Computed values

DFT (PBEsol) predicts that a sulfur substitutional on nitrogen (SN) (next to 4 Al) in GaAl2N3 [P3m1] (1 out of 12) has a theoretical widest gap near the Fermi level of 1.768 eV and a theoretical gap between filled and empty levels of 0.000 eV. In the lab, GaAl2N3 (alloy, P63mc) shows a band gap of 4.87 eV (film, optical transmittance and reflectance).

GFN1-xTB (tight binding) predicts that a neutral sulfur antisite on the selenium site (SSe) (site 1 of 3) in ordered MoS0.5Se1.5 [P3m1] (supercell size: 24 atoms) (remark: doubtful: it relaxed to a cell whose proportions differ from the given one's by over 8%) has a theoretical widest gap near the Fermi level of 0.832 eV and a theoretical gap between filled and empty levels of 0.832 eV.

r2SCAN+D3(BJ)-ATM predicts that Mg2GaVP4 [I-4] has a theoretical widest gap near the Fermi level of 0.246 eV and a theoretical gap between filled and empty levels of 0.246 eV.

DFT-LDA gives a neutral vacant selenium site (VSe) (next to 3 In) in ordered In0.5Ga0.5Se [P-6m2] (supercell size: 32 atoms) (remark: doubtful) a theoretical widest gap near the Fermi level of 0.285 eV.

r2SCAN meta-GGA predicts that a titanium substitutional on gallium (TiGa) in InGaAl2N4 [P-42m] (1 out of 4) has a theoretical widest gap near the Fermi level of 2.548 eV and a theoretical gap between filled and empty levels of 0.000 eV.

HSE06@PBE gives zincblende GaP a theoretical widest gap near the Fermi level of 2.182 eV and a theoretical gap between filled and empty levels of 2.182 eV. Measurements on GaP (F-43m) find a band gap of 2.27 eV (zincblende, 300 K).

HSE06 hybrid DFT predicts that a neutral magnesium antisite on the zinc site (MgZn) (site 1 of 2) in Mg3CdZn2O6 [P3m1] (supercell size: 36 atoms) has a theoretical widest gap near the Fermi level of 2.330 eV and a theoretical gap between filled and empty levels of 2.330 eV.

DFT-LDA gives a selenium substitutional on chlorine (SeCl) in K2O6BrCl [R3m] (1 out of 4) a theoretical widest gap near the Fermi level of 3.205 eV and a theoretical gap between filled and empty levels of 0.193 eV.

DFT (PBE) predicts that a nitrogen substitutional on oxygen (NO) in SiO2 [I4_1/amd] (5% N doping) has a theoretical widest gap near the Fermi level of 4.085 eV and a theoretical gap between filled and empty levels of 1.317 eV. As measured, undoped SiO2 (quartz, P3121) has a band gap of 9.0 eV (approximate).

HSE06+D3(BJ) gives rocksalt ZnO a theoretical widest gap near the Fermi level of 2.711 eV and a theoretical gap between filled and empty levels of 2.711 eV. In the lab, ZnO (hexagonal) shows a band gap of 3.3 eV (298 K, direct, approximate).

HSE06@PBE gives a neutral vacant bromine site (VBr) in BaClBr [P4/nmm] (supercell size: 24 atoms) a theoretical widest gap near the Fermi level of 4.303 eV, a theoretical gap between filled and empty levels of 0.648 eV, a net spin moment of the cell of 0.999 μB and a largest spin moment on one atom of 0.018 μB.

DFT (PBE) gives Cr substituting for W in a sheet of WSSe (8.33% Cr) (remark: doubtful) a theoretical widest gap near the Fermi level of 1.375 eV and a theoretical gap between filled and empty levels of 1.375 eV.

PBE0@PBE predicts that ordered Hf0.75Zr0.25O2 [Amm2] has a theoretical widest gap near the Fermi level of 7.146 eV and a theoretical gap between filled and empty levels of 7.146 eV.

HSE06 hybrid DFT predicts that a gallium substitutional on tin (GaSn) in SnSi2O6 [C2] (1 out of 4) has a theoretical widest gap near the Fermi level of 4.495 eV, a theoretical gap between filled and empty levels of 0.000 eV, a net spin moment of the cell of 1 μB and a largest spin moment on one atom of 0.166 μB.

HSE06 hybrid DFT predicts that InGa5P5As [P3m1] has a theoretical widest gap near the Fermi level of 1.602 eV and a theoretical gap between filled and empty levels of 1.602 eV.

DFT (PBEsol) predicts that a boron substitutional on carbon (BC) in CO2 [P3_121] (1 out of 18) has a theoretical widest gap near the Fermi level of 6.148 eV and a theoretical gap between filled and empty levels of 0.000 eV.

HSE06@PBE predicts that ordered WS1.75Se0.25 [Cm] has a theoretical widest gap near the Fermi level of 1.337 eV and a theoretical gap between filled and empty levels of 1.337 eV.

DFT (PBE) predicts that Y6O8Cl [P1] (short dopant–dopant distance) has a theoretical widest gap near the Fermi level of 3.238 eV and a theoretical gap between filled and empty levels of 0.560 eV.

vdW-DF-C09 predicts that a nitrogen substitutional on oxygen (NO) (site 2 of 3) in KLaTi2O6 [P4/mmm] (16.7% N doping) has a theoretical widest gap near the Fermi level of 1.073 eV and a theoretical gap between filled and empty levels of 0.000 eV.

DFT (PBEsol) gives CaMg4O5 [R-3m] a theoretical widest gap near the Fermi level of 4.232 eV and a theoretical gap between filled and empty levels of 4.232 eV.

HSE06 hybrid DFT predicts that chalcopyrite MgSiN2 [I-42d] has a theoretical widest gap near the Fermi level of 4.764 eV and a theoretical gap between filled and empty levels of 4.764 eV. In the lab, MgSiN2 (Pna21) shows a band gap of 5.6 eV (X-ray emission and absorption).

B3LYP gives an antimony substitutional on selenium (SbSe) in β-InSe [P6_3/mmc] (1 out of 16) a theoretical widest gap near the Fermi level of 0.625 eV and a theoretical gap between filled and empty levels of 0.000 eV. Measurements on undoped InSe (P63/mmc) find a band gap of 1.28 eV.

r2SCAN meta-GGA gives a niobium substitutional on titanium (NbTi) in ordered Hf0.5Ti0.5O2 [I4_1md] (1 out of 6) a theoretical widest gap near the Fermi level of 2.717 eV and a theoretical gap between filled and empty levels of 0.000 eV. Experiment gives Hf0.5Ti0.5O2 (orthorhombic, Pbcn) an optical gap of 3.42 eV (film, as deposited, indirect allowed transition, XPS Hf:Ti 0.48:0.52, optical absorption).

PBE0@PBE predicts that Mg3S2Se [P3m1] has a theoretical widest gap near the Fermi level of 4.561 eV and a theoretical gap between filled and empty levels of 4.561 eV.